## CsFeO₂ [#138]
r2SCAN+U results
volume: 20.1 Å³/atom

## Rh₃B₇O₁₃Br [#219]
DFT-HSE06 results
volume: 9.2 Å³/atom

## manganese monoboride (MnB) [#141]
DFT-r2SCAN results
volume: 8.4 Å³/atom
experimental value: MnB (Pnma): volume = 8.59 Å³/atom (300 K, diffraction)

## ZnInSnSb₃ [#156]
DFT-r2SCAN results
volume: 33.0 Å³/atom

## K₂Ag₄Te₃ [#12]
r2SCAN+rVV10 results
volume: 28.2 Å³/atom

## Ti2TaN2 [P-1]
DFT-r2SCAN results
volume: 11.5 Å³/atom

## In₂SnO₅ [#11]
r2SCAN+rVV10 results
volume: 12.4 Å³/atom

## Hf6WSb2 [P-62m]
DFT-r2SCAN results
volume: 21.4 Å³/atom

## Zr₃Ta₁₄Mn₁₃ [#123]
DFT-r2SCAN results
volume: 15.2 Å³/atom

## LiHgAs [#62]
r2SCAN+rVV10 results
volume: 20.6 Å³/atom

## (O₂)Te₁₆O₃₂F₃₀ [#1]
DFT-HSE06 results
volume: 17.9 Å³/atom

## ScHfC₂N₅ [#2]
HSE06+D3 results
volume: 10.1 Å³/atom

## Mg2B5 [P6/m]
DFT-r2SCAN results
volume: 9.5 Å³/atom

## ordered NiSe₀.₅S₀.₅ [#129]
r2SCAN+rVV10 results
volume: 17.0 Å³/atom

## Fe₄CoBe₂₀Al₅ [#82]
DFT-r2SCAN results
volume: 9.0 Å³/atom

## CoAlB [#62]
DFT-r2SCAN results
volume: 9.6 Å³/atom

## Ti₃Cu₃Sb₄ [#194]
r2SCAN+rVV10 results
volume: 19.2 Å³/atom

## BiGeRuO₆ [#149]
r2SCAN+rVV10 results
volume: 12.2 Å³/atom

## YC [Cmcm]
r2SCAN+rVV10 results
volume: 17.9 Å³/atom

## AuSbTe₃ [#166]
r2SCAN+rVV10 results
volume: 28.4 Å³/atom

## calcium carbide (CaC₂) [#136]
DFT-r2SCAN results
volume: 17.2 Å³/atom
experimental value: CaC2 (P-1): volume = 16.32 Å³/atom (diffraction)

## Sc₄N [#166]
DFT-r2SCAN results
volume: 19.3 Å³/atom

## Y6CrGe [C2/m]
DFT-r2SCAN results
volume: 29.1 Å³/atom

## thorium monocarbide (ThC) [#189]
DFT-r2SCAN results
volume: 18.6 Å³/atom
experimental value: ThC (Fm-3m): volume = 24.46 Å³/atom (diffraction)

## Al₃CrO₆ [#155]
r2SCAN+U results
volume: 8.8 Å³/atom

## BiRh₂IrO₆ [#65]
DFT-r2SCAN results
volume: 11.8 Å³/atom

## Ag₄Se [#164]
r2SCAN+rVV10 results
volume: 18.1 Å³/atom

## YRhGaSb₃ [#64]
r2SCAN+rVV10 results
volume: 23.1 Å³/atom

## KMgFe(PO4)2 [P21/c]
r2SCAN+U results
volume: 12.9 Å³/atom

## MnCuPo2 [P4/nmm]
DFT-r2SCAN results
volume: 28.6 Å³/atom

## ordered Ba₀.₅Sr₀.₅HfN₂ [#11]
DFT-r2SCAN results
volume: 17.2 Å³/atom

## Ba₃FeWN₅ [#4]
DFT-r2SCAN results
volume: 18.8 Å³/atom